At the PBE+D3(BJ) level, AsSbCl3I3 in No. 143 shows a shear modulus (Hill average) of 5.13 GPa, a Young's modulus (Hill average) of 12.25 GPa, an elastic constant C11 of 18.07 GPa, an elastic constant C12 of 1.23 GPa and an elastic constant C13 of 2.41 GPa.

According to rev-vdW-DF2, barium oxide (BaO) in No. 129 has a mean electron mass of 0.38 m_e. Experiment gives BaO (phase not stated) an electron mass of 0.59 m_e (600 K, Hall mobility).

According to r2SCAN+D4, orthorhombic silicon disulfide ((001) plane strained biaxially by +1.6%) has a lowest optical phonon at the zone centre (negative if imaginary) of 68.72 cm⁻¹, a mean electronic relative permittivity of 3.734 and a long-wavelength refractive index (mean over directions) of 1.932.

At the r2SCAN level, Pb2CGe in No. 115 shows an energy of formation of 1.0 eV/atom.

According to GFN1-xTB (tight binding), GeSi9 in No. 82 has a hole mass (harmonic mean over directions) of 0.281 m_e, a shear modulus (Hill average) of 45.46 GPa, a Young's modulus (Hill average) of 115.2 GPa, an elastic constant C11 of 134.8 GPa and an elastic constant C12 of 52.06 GPa.

According to r2SCAN+rVV10, PtPdNiSi6 in No. 44 has a density of states within about 0.2 eV of the Fermi level of 0.269 states/eV per atom.

According to HSE06@PBE, Cd3F2Br4 in No. 139 (under 3 GPa) has a calculated band gap of 3.1 eV.

According to PBE, rock-salt chromium nitride (remark: not the ground state) has a density of states within about 0.2 eV of the Fermi level of 1.223 states/eV per atom, a mean Fermi velocity of 2.318 10⁵ m/s, a spin polarisation near the Fermi level of 63.33 % and a largest spin moment on one atom of 1.960 μB. In the lab, it shows an ordered moment of 2.4 μB (for Cr, in the orthorhombic phase below the Néel point, by neutron diffraction).